Simulation summary

formula  space group  system  experiment  theory  theoretical E_gap [eV]
B2 LaS  -  -  LaS (Fm-3m): band gap = 0 eV (a metal, no gap)  DFT (r2SCAN)  0.0
tetragonal Cs₂CF₆  P4̄  -  -  DFT (r2SCAN)  5.1
monoclinic ordered GeTe₀.₅Se₀.₅S  C2  -  -  r²SCAN+rVV10  1.4
tetragonal Ba₂Mg₂Bi₂O  I4/mmm  -  -  hybrid DFT (HSE06)  0.4
orthorhombic Zn₃AsI₃  Amm2  -  -  hybrid DFT (HSE06)  2.3
double perovskite Cs₂LiLuCl₆  -  -  -  DFT (r2SCAN)  5.8
zinc blende ZnS  -  start: r²SCAN  band gap = 3.54 eV (zincblende, 300 K, direct)  GW (G0W0 from r²SCAN)  3.7
tetragonal KNa₂CuO₂  I4mm  -  -  hybrid DFT (HSE06)  3.3
orthorhombic Hg₂SiO₄  Fddd  -  -  hybrid DFT (HSE06)  2.9
trigonal NaZr₂Cd₂C  P3̄m1  -  -  DFT (r2SCAN)  0.0
orthorhombic TiNiGe  Pnma  -  -  BEEF-vdW  0.0
cubic AcAg  Pm3̄m  -  -  DFT (r2SCAN)  0.0
Ba3Pb5  Cmcm  -  -  DFT-PBE  0.0
rhombohedral LaLuO₃  R3c  -  LaLuO3 (Pnma): optical gap = 5.6 eV (at an unstated temperature, on a single crystal)  hybrid DFT (HSE06)  5.8
orthorhombic LuMgHfN₃  Imm2  -  -  DFT (r2SCAN)  0.8
ZB GaAs  -  -  band gap = 1.43 eV (zincblende)  hybrid DFT (HSE06)  1.4